Computed values

Within PET-MAD-S 1.6 (machine-learned potential), YAgTeSe (space group Cmm2, #35) is found to have a Voigt–Reuss–Hill shear modulus of 23.42 GPa, an isotropic Young's modulus in the Voigt–Reuss–Hill (VRH) scheme of 60.50 GPa, a maximum zone-centre vibrational frequency of the computational cell of 187.4 cm^-1, a mixing energy relative to YAgSe2 and YAgTe2 in the P-421m structure of 12.30 meV atom⁻¹, a Voigt-Reuss-Hill Poisson ratio ν_VRH of 0.292 and a longitudinal sound speed in the polycrystalline material of 3.585 km s⁻¹.

Ba2SH2 (space group P-3m1, #164) was studied in PET-OMAD-S (machine-learned potential), where its Voigt–Reuss–Hill shear modulus equals 17.50 GPa, its isotropic Young's modulus in the Voigt–Reuss–Hill (VRH) scheme equals 45.14 GPa, its elastic stiffness c11 equals 58.53 GPa, its elastic stiffness c12 equals 21.75 GPa, its elastic stiffness c13 equals 26.15 GPa and its elastic stiffness c33 equals 57.21 GPa.

Within PET-OMAD-S (machine-learned potential), Mg3Zr (space group P4/mmm, #123) is found to have a Voigt–Reuss–Hill shear modulus of 31.63 GPa, an isotropic Young's modulus in the Voigt–Reuss–Hill (VRH) scheme of 77.65 GPa, an elastic stiffness c11 of 80.30 GPa, an elastic stiffness c12 of 37.88 GPa, an elastic stiffness c13 of 34.77 GPa and an elastic stiffness c33 of 58.44 GPa.

Within HISS, Ca2TiSnO6 (space group Fm-3m) is found to have a Voigt–Reuss–Hill shear modulus of 94.24 GPa, an isotropic Young's modulus in the Voigt–Reuss–Hill (VRH) scheme of 244.2 GPa, an elastic stiffness c11 of 371.3 GPa, an elastic stiffness c12 of 112.8 GPa, an elastic stiffness c44 of 76.14 GPa and a maximum zone-centre vibrational frequency of the computational cell of 933.8 cm^-1.

Within DFT-PBEsol, Cs3K3TeS2Se3 (space group R3) is found to have a Voigt–Reuss–Hill shear modulus of 7.10 GPa, an isotropic Young's modulus in the Voigt–Reuss–Hill (VRH) scheme of 18.44 GPa, an elastic stiffness c11 of 26.66 GPa, an elastic stiffness c12 of 14.63 GPa, an elastic stiffness c13 of 9.16 GPa and an elastic stiffness c33 of 20.48 GPa.

Within PET-OMat-S (machine-learned potential), W3Mo3Al2C4 (space group P-3m1, #164) is found to have a Voigt–Reuss–Hill shear modulus of 102.4 GPa, an isotropic Young's modulus in the Voigt–Reuss–Hill (VRH) scheme of 265.6 GPa, an elastic stiffness c11 of 338.8 GPa, an elastic stiffness c12 of 126.5 GPa, an elastic stiffness c13 of 175.8 GPa and an elastic stiffness c33 of 330.9 GPa.

SiSb2Se4 (space group R-3m, #166) was studied in rev-vdW-DF2, where its Voigt–Reuss–Hill shear modulus equals 27.87 GPa, its isotropic Young's modulus in the Voigt–Reuss–Hill (VRH) scheme equals 67.99 GPa, its elastic stiffness c11 equals 94.59 GPa, its elastic stiffness c12 equals 22.07 GPa, its elastic stiffness c13 equals 23.94 GPa and its elastic stiffness c33 equals 50.15 GPa.

SrTiNb2O8 (space group C2/m, #12) was studied in DFT-PBEsol, where its Voigt–Reuss–Hill shear modulus equals 28.25 GPa, its isotropic Young's modulus in the Voigt–Reuss–Hill (VRH) scheme equals 71.33 GPa, its Voigt-Reuss-Hill Poisson ratio ν_VRH equals 0.262, its longitudinal sound speed in the polycrystalline material equals 4.685 km s⁻¹ and its transverse acoustic velocity vT in polycrystalline form equals 2.659 km s⁻¹.

CdHg2Zn2Se5 (space group Imm2, #44) was studied in Stillinger-Weber (force field), where its Voigt–Reuss–Hill shear modulus equals 24.29 GPa, its isotropic Young's modulus in the Voigt–Reuss–Hill (VRH) scheme equals 63.87 GPa, its Voigt-Reuss-Hill Poisson ratio ν_VRH equals 0.315, its longitudinal sound speed in the polycrystalline material equals 3.664 km s⁻¹, its transverse acoustic velocity vT in polycrystalline form equals 1.905 km s⁻¹ and its θD from elastic constants equals 214.8 K.

Within DFT-PBEsol, CaF2 (space group Fm-3m, #225) is found to have a Voigt–Reuss–Hill shear modulus of 42.11 GPa, an isotropic Young's modulus in the Voigt–Reuss–Hill (VRH) scheme of 108.9 GPa, an elastic stiffness c11 of 166.4 GPa, an elastic stiffness c12 of 48.14 GPa, an elastic stiffness c44 of 33.47 GPa and a Voigt-Reuss-Hill Poisson ratio ν_VRH of 0.293. As measured, it has a shear modulus of 44.4 GPa (fluorite), a Young's modulus of 110 GPa (295.5 K, Hill average of single-crystal constants), a C11 of 170.78 GPa (single crystal, 293 K), a C12 of 46 GPa (cubic, single crystal, 298 K), a C44 of 33.8 GPa (298 K, ultrasonic pulse superposition) and a Poisson's ratio of 0.29 (fluorite, isotropic polycrystal average).

CaSc2O4 (space group P21/m, #11) was studied in DFT-PBEsol, where its Voigt–Reuss–Hill shear modulus equals 39.91 GPa, its isotropic Young's modulus in the Voigt–Reuss–Hill (VRH) scheme equals 108.2 GPa, its Voigt-Reuss-Hill Poisson ratio ν_VRH equals 0.356, its longitudinal sound speed in the polycrystalline material equals 7.055 km s⁻¹ and its transverse acoustic velocity vT in polycrystalline form equals 3.338 km s⁻¹.

B4N3P (space group Pm, #6) was studied in PET-MAD-S 1.6+D3(BJ) (machine-learned potential), where its Voigt–Reuss–Hill shear modulus equals 247.8 GPa, its isotropic Young's modulus in the Voigt–Reuss–Hill (VRH) scheme equals 570.8 GPa, its Voigt-Reuss-Hill Poisson ratio ν_VRH equals 0.152, its empirical Vickers hardness estimate equals 37.43 GPa, its longitudinal sound speed in the polycrystalline material equals 13.49 km s⁻¹ and its transverse acoustic velocity vT in polycrystalline form equals 8.644 km s⁻¹.